First-principles data

BaSrTiO4 [I4mm] by PBE -> electron effective mass 0.64 m₀
LuLa [P-6m2] by PBEsol -> lowest zone-center optical phonon frequency (negative if imaginary) 50.44 cm-1
NaTh3 [Pm-3m], K_Na center, 1 in every 8 substituted by r2SCAN+SOC -> density of states N(E) averaged over approximately EF ± 0.4 eV 1.311 states/eV per atom
Ge6SiC(11-20) slab [P3m1], film 9.6 angstroms in thickness by r2SCAN (remark: doubtful: the gap is so narrow that the bands may be crossed or inverted) -> computed minimum direct energy gap 0.112 eV
GaPN2O [Cm] by MACE-MPA-0 (machine-learned potential) -> volume per atom 12.2 Å³/atom
TaSi4C5 [P3m1] by r2SCAN -> lattice constant a 3.125 Å, unit-cell edge length c 13.13 Å
GeSi5(100) slab [Imm2], 5.8 Å slab, dangling bonds saturated with H by PBE0@PBE -> ionization potential (IP) 5.53 eV
beta-MoB2 [R-3m] by PBEsol -> lattice constant a 3.003 Å, unit-cell edge length c 20.80 Å [observed: a = 3.01 Å (synchrotron XRD at 0.3 GPa)]
ZrN [P63/mmc], (10-10) surface, 5.5 Å film by PBEsol -> density of states N(E) averaged over approximately EF ± 0.2 eV 0.375 states/eV per atom
WVS2Te2 [P3m1], Br_Te center (next to 3 W), 25% Br-doped by PBE+D3(BJ) -> lattice constant a 3.293 Å, unit-cell edge length c 12.82 Å, average distance from the dopant site to its 3 nearest neighbors 2.705 Å, atomic volume change ΔΩ/Ω0 -1.486 %
Ag3CuI4 [P-43m] by PBE -> computed band gap 1.09 eV
HfSnO4 [Cmmm] by HSE06@PBE -> computed band gap 4.18 eV
IrWO5 [Amm2] by r2SCAN -> density of states N(E) averaged over approximately EF ± 0.4 eV 0.250 states/eV per atom
theta-Al2O3(100) slab [C2/m], film 17.4 angstroms in thickness by HSE06 -> computed band gap 6.05 eV [observed: bulk Al2O3 (θ, C2/m): band gap = 7.4 eV]
RuIr(11-20) slab [P-6m2], film 6.8 angstroms in thickness by PBE -> computed band gap 0.00 eV
theta-TaN by PBEsol -> formation energy -1.37 eV/atom [observed: TaN (hexagonal): formation enthalpy = -251 kJ/mol (298 K)]
PbTe [Fm-3m] by PET-OMat-S (machine-learned potential) -> volume per atom 35.5 Å³/atom [observed: volume = 33.36 Å³/atom (120 K, diffraction)]
HfNbO4 [I-4m2], (100) surface, 4.0 Å film by PBEsol -> average nearest-neighbor distance ⟨dNN⟩ 1.936 Å, distance between the top and bottom atomic planes of the slab 2.357 Å, shortest interatomic distance 1.850 Å
B1 LaSb by PBE -> density of states N(E) averaged over approximately EF ± 0.4 eV 0.170 states/eV per atom
ferroelectric LiTaO3(11-20) slab [R3c], film 7.8 angstroms in thickness by PBE -> EA 3.93 eV
Mg4CdS5(100) slab [I-4m2], film 6.0 angstroms in thickness by HSE03 -> EA 3.09 eV
V2MnFe [P4/mmm], neutral Fe-on-V antisite, 32-atom cell by PBEsol -> mean outward displacement of first-shell atoms from the defect site 0.025 Å, largest displacement magnitude among host-lattice atoms 0.057 Å
TaFeBi [F-43m] by rSCAN -> electron effective mass 0.38 m₀
Ge2Si3C3Sn2 [P3m1], As_Sn center (3-fold site), 1 in every 6 substituted by PBE -> ΔE_sub 1.38 eV